The (001) surface of NaCl-type tin selenide (t<sub>film</sub> = 14.9 Å) was studied in hybrid DFT (HSE06), where its electron affinity equals 3.81 eV. In the lab, SnSe (orthorhombic (GeS-type, Pnma)) shows an electron affinity of 4.03 eV ((100) face, photoemission plus optical absorption).

Within DFT (r2SCAN), the (010) surface of Hg<sub>3</sub>Se<sub>2</sub>Te [Cc, no. 9] (t<sub>film</sub> = 20.0 Å) is found to have an electron affinity of 5.08 eV.

Within MS-PBEl, Se<sub>Br</sub> in a sheet of ScBr<sub>3</sub> (scandium bromide) (dopant: Se, 16.7%) is found to have an electron affinity of 5.86 eV.

Within MVS, the (100) surface of Li<sub>3</sub>NbO<sub>4</sub> (lithium orthoniobate) [I4/mmm, no. 139] (t<sub>film</sub> = 10.2 Å) is found to have an electron affinity of 4.53 eV.

Within HISS, the (100) surface of Mg2CdZnSe4 [I-42m] (14.8 Å film) is found to have an electron affinity of 5.15 eV.

A 2D sheet of SnSe<sub>2</sub> (tin diselenide) [R-3m, no. 166] (1L) was studied in DFT (r2SCAN), where its electron affinity equals 5.18 eV. In the lab, SnSe2 (P-3m1) shows an electron affinity of 5.18 eV (n-type).

Within TASK, the (001) surface of GaAl4N5 [Immm] (7.2 Å film) is found to have an electron affinity of 2.70 eV.

Within r²SCAN+D3(BJ), the (11-20) surface of LiNbO3-type magnesium titanate (t<sub>film</sub> = 10.1 Å) is found to have an electron affinity of 4.01 eV.

The (001) surface of LiCaAs [Pnma, no. 62] (t<sub>film</sub> = 3.9 Å) was studied in DFT (LDA), where its electron affinity equals 2.08 eV.

The (10-11) surface of 4H-germanium (hydrogen-terminated film, 10.9 Å thick) was studied in WC, where its electron affinity equals 3.56 eV.

The (111) surface of Rb<sub>2</sub>ReI<sub>6</sub> [Fm-3m, no. 225] (t<sub>film</sub> = 19.4 Å) was studied in DFT (LDA) (remark: not the ground state), where its electron affinity equals 4.87 eV.

A 2D sheet of In<sub>4</sub>Se<sub>3</sub>S [P2/m, no. 10] (N = 2 layers) was studied in vdW-DF2, where its electron affinity equals 5.00 eV.

Within r²SCAN+D3(BJ), a 2D sheet of ZrSnS<sub>4</sub> [Cm, no. 8] (N = 4 layers) is found to have an electron affinity of 6.27 eV.

Within rVV10, a 2D sheet of MgB<sub>2</sub>F<sub>8</sub> [C2/m, no. 12] (N = 2 layers) is found to have an electron affinity of 2.77 eV.

A sheet of h-BN [P63/mmc] (2 layers) was studied in r²SCAN+rVV10, where its electron affinity equals 1.01 eV. Experiment gives BN (cubic, F-43m) an electron affinity of -0.3 eV.

Within DFT (r2SCAN), the (10-10) surface of Cs2SnCl6 [P-3m1] (6.2 Å film) is found to have an electron affinity of 3.10 eV.